At the HSE12s+SOC level, MoAlSi (Fdd2, #43) (same cell size and shape as TaAlSi) shows a theoretical band gap of 0.00 eV.
According to r2SCAN meta-GGA, Ag<sub>2</sub>In (Cmcm, #63) has a density of states within about 0.2 eV of the Fermi level of 0.263 states/eV per atom.
At the PBEsol+SOC level, LaIn2NC2 (P-3m1) shows a density of states within about 0.2 eV of the Fermi level of 0.780 states/eV per atom.
At the r2SCAN meta-GGA level, GaAl<sub>2</sub>PSb<sub>2</sub> (P3m1, #156) shows a theoretical band gap of 0.00 eV.
At the OFR2 level, TaMo6 (R-3m) shows a theoretical band gap of 0.00 eV.
At the r2SCAN meta-GGA level, ordered SnS<sub>0.2</sub>Se<sub>0.6</sub>Te<sub>0.2</sub> (R3m, #160) (uniaxially strained by -1.5% along [0001]) shows a mean transverse strain of -0.088 %.
At the PET-MAD-S 1.6 (machine-learned potential) level, LiVOsSn (F-43m, #216) shows a formation energy of -0.12 eV per atom.
According to MACE-MPA-0 (machine-learned potential), ordered Zn<sub>2</sub>AsI<sub>0.5</sub>Br<sub>0.5</sub> (I-4, #82) ((100) in-plane biaxial strain of +1.6%, no out-of-plane cell relaxation) has an energy relative to the unstrained cell of 3.526 meV/atom and a mean in-plane stress, positive in tension of 1.248 GPa.
According to DFT (PBEsol), PdIn (Pm-3m, #221) has a Poisson's ratio (Hill average) of 0.387, a longitudinal speed of sound in a polycrystal of 4.118 km/s, a transverse speed of sound in a polycrystal of 1.767 km/s and an elastic Debye temperature of 230.6 K.
In the lab, unstrained ScCo2Sn (Fm-3m) shows an ordered moment of 0.55 μB (for Co, magnetization at 5 K). At the MS1 level, Heusler ScCo<sub>2</sub>Sn ((001) biaxial strain, ε = +1.5%) shows a density of states within about 0.2 eV of the Fermi level of 0.840 states/eV per atom, a mean Fermi velocity of 2.857 10⁵ m/s, a spin polarisation near the Fermi level of -43.46 %, a largest spin moment on one atom of 1.125 μB, an energy relative to the unstrained cell of 4.302 meV/atom and a mean in-plane stress, positive in tension of 2.997 GPa.
According to MS-B86bl, ordered HgGaS<sub>1.5</sub>Se<sub>0.5</sub> (Cm, #8) (remark: doubtful: it includes the strain energy of another functional's geometry) has a formation energy of -0.16 eV per atom.
At the r2SCAN meta-GGA level, Zn<sub>6</sub>ZrO<sub>8</sub> (Fm-3m, #225) (remark: without LO-TO splitting) shows a highest zone-center phonon of 645 cm⁻¹.